scheelite-type ScVO4 (I41/a) (+0.75% biaxial strain in the (001) plane) was studied in GGA-PBEsol, where its volume per atom equals 10.4 Å³/atom. When unstrained ScVO4 (I41/amd) is measured, the volume is 11.72 Å³/atom (diffraction).
Within GGA-PBEsol, Rb<sub>4</sub>AuBr<sub>2</sub>Cl (P2/m, no. 10) is found to have a volume per atom of 38.9 Å³/atom.
Within GGA-PBEsol, MnGa<sub>4</sub> (Pnnm, no. 58) (remark: not the ground state) is found to have a volume per atom of 17.1 Å³/atom.
Within vdW-DF3-opt2, SrLaPt2P2 (P-3m1) is found to have a volume per atom of 21.4 Å³/atom.